Calculated properties

Formula & Symmetry & Case & Functional & Remark & Result & experimental value \\
\hline
tellurium-I & - & (0001) surface plane, 11.9 Å film & DFT (PBEsol) & - & ionisation energy 5.26 eV & Te (P3121): ionisation energy 4.9 eV (photoemission threshold) \\
rhombohedral germanium telluride & - & (11$\bar{2}$0) surface plane, 8.3 Å film & HSE06@PBE & - & ionisation energy 4.75 eV & - \\
Al1 Ga1 In1 S1 Se2 & - & atomically thin sheet & PBE+D3(BJ) & doubtful & ionisation energy 5.79 eV & - \\
monoclinic Bi1 Sb1 Se1 Te2 & P2$_{1}$/m & - & DFT (PBE) & doubtful: it includes the strain energy of another functional's geometry & formation energy per atom -0.21 eV/atom & - \\
rhombohedral tungsten disulfide & - & atomically thin sheet, 4 layers & PBE+D3(BJ) & doubtful & electron affinity (EA) 3.91 eV & - \\
FeTeS & Pmn21 & (010) surface, 9.7 Å film & DFT (r2SCAN) & doubtful & calculated bandgap 0.00 eV & - \\
trigonal Al1 Mo1 Si1 & P3$_{2}$12 & (0001) surface plane, 8.8 Å film & DFT (r2SCAN) & doubtful: it includes the strain energy of another functional's geometry & specific surface energy 2.18 J/m² & - \\
trigonal ordered In$_{0.5}$Al$_{0.5}$As & P$\bar{3}$m1 & Zn atom occupying an Al lattice site (ZnAl), 1 in 9 & DFT (r2SCAN) & - & lattice constant a 3.864 angstrom; c-axis length 6.404 angstrom; ⟨d⟩ from the doped site to its 6 NNs 2.687 angstrom; change in cell volume per atom 0.039 % & - \\
diamond cubic silicon & - & - & GW (G₀W₀@PBE) & - & calculated bandgap 1.01 eV & band gap 1.1 eV (diamond cubic) \\
orthorhombic ordered Sn$_{0.25}$Si$_{0.75}$ & Fmm2 & - & PW91 & - & formation energy per atom 0.20 eV/atom & - \\
orthorhombic Li2 Mg1 & Cmcm & (100) surface plane, 9.8 Å film & DFT (PBEsol) & doubtful: it includes the strain energy of another functional's geometry & specific surface energy 0.63 J/m² & - \\
tetragonal BaNi$_{2}$As$_{2}$ & - & (100) surface plane, 4.1 Å film & DFT (PBEsol) & - & specific surface energy 0.79 J/m² & - \\
Ga2AlAsSb2 & Imm2 & (010) surface, 8.6 Å film & r2SCAN+rVV10 & - & electron affinity (EA) 3.97 eV & - \\
orthorhombic ordered Hf$_{0.25}$Zr$_{0.75}$O$_{2}$ & Amm2 & Y atom occupying a Zr lattice site (YZr) (site 2 of 2), 1 in 6 & DFT (PBEsol) & - & cell spin magnetic moment 0.965 Bohr magnetons; max. atomic spin moment m$_{s}$ 0.077 Bohr magnetons & - \\
tetragonal As2 Ca1 Pd2 & I4/mmm & (100) surface plane, 4.3 Å film & DFT-LDA & - & E$_{vac}$ − E$_{F}$ 4.42 eV & - \\
trigonal Cd2 Hg1 S2 Se1 & P3m1 & (11$\bar{2}$0) surface plane, 8.5 Å film & HSE06@PBE & - & ionisation energy 6.39 eV & - \\
rhombohedral Mo1 Re3 S4 Te4 & R3m & - & DFT (PBEsol) & doubtful & DOS within ~0.4 eV of E$_{F}$ 0.245 states/eV per atom & - \\
CsCl-type NiMn & - & (110) surface plane, 4.1 Å film & DFT (PBEsol) & - & DOS within ~0.2 eV of E$_{F}$ 0.667 states/eV per atom; electron spin polarization in an energy window around E$_{F}$ -11.75 %; max. atomic spin moment m$_{s}$ 3.529 Bohr magnetons & - \\
CdCl2 & Pnnm & (001) surface, 7.8 Å film & DFT (r2SCAN) & - & electron affinity (EA) 4.60 eV & - \\
rock salt niobium carbide & - & (001) surface plane, 9.0 Å film & DFT (PBE) & - & specific surface energy 1.41 J/m² & NbC (Fm-3m): mean surface energy 2.35 J/m² \\
orthorhombic titanium dioxide & Pnma & (001) surface plane, 13.5 Å film & DFT (PBEsol) & - & ⟨d$_{NN}$⟩ 1.831 angstrom; separation of the film's two opposite outermost atomic planes 12.23 angstrom; minimum interatomic distance 1.771 angstrom & - \\
tetragonal ordered Sr$_{0.5}$Ca$_{0.5}$TiO$_{3}$ & I$\bar{4}$2m & (100) surface plane, 10.8 Å film & DFT (PBEsol) & - & electron affinity (EA) 3.69 eV & - \\
tetragonal O4 Si1 Zr1 & I$\bar{4}$m2 & Ti atom occupying a Zr lattice site (TiZr), under -3.6% of biaxial strain in the (001) plane (on the ordered crystal's own axes), 1 in 5 & MACE-MPA-0 (machine-learned potential) & - & substitutional energy -0.14 eV & - \\
trigonal Ge2 Pb1 Si1 & P3m1 & (11$\bar{2}$0) surface plane, 4.2 Å film & DFT-LDA & - & electron affinity (EA) 4.57 eV & - \\
defect chalcopyrite cadmium aluminum selenide & - & neutral Cd self-interstitial (Cd$_{\mathrm{i}}$), 35-atom cell, from the pure elements & optB86b-vdW & doubtful: it includes the strain energy of another functional's geometry & defect formation energy 2.86 eV & - \\
ZrO2 & P42/nmc & Hf substituting for Zr, 1 in 8 & DFT (PBEsol) & doubtful & ⟨d⟩ from the doped site to its 4 NNs 2.057 angstrom & - \\
monoclinic As3 Bi2 Br3 In2 & Cm & atomically thin sheet, 2 layers & PBE+D3(BJ) & doubtful & E$_{vac}$ − E$_{F}$ 5.24 eV & - \\
trigonal barium disilicide & P$\bar{3}$m1 & (11$\bar{2}$0) surface plane, 6.1 Å film & RPBE & - & DOS within ~0.2 eV of E$_{F}$ 0.578 states/eV per atom & - \\
tetragonal Hg1 Li4 Na2 Pb1 & P4/mmm & neutral Li on the Hg site (LiHg), 32-atom cell & DFT (r2SCAN) & - & average outward breathing displacement of the defect's nearest neighbours 0.079 angstrom; maximum host-atom displacement 0.138 angstrom & - \\
emplectite CuBiS$_{2}$ & - & (100) surface plane, 15.4 Å film & DFT (PBEsol) & - & electron affinity (EA) 4.22 eV & - \\
orthorhombic Ag1 Cu2 Pt1 & Pmm2 & - & PET-MAD-S 1.6 (machine-learned potential) & without LO-TO splitting & ω$_{max}$(Γ) 203 1/cm & - \\
rhombohedral ordered Cd$_{0.5}$Zn$_{0.5}$Se$_{0.5}$Te$_{0.5}$ & R3m & (11$\bar{2}$0) surface plane, 19.7 Å film & PET-OMAD-S (machine-learned potential) & - & specific surface energy 0.32 J/m² & - \\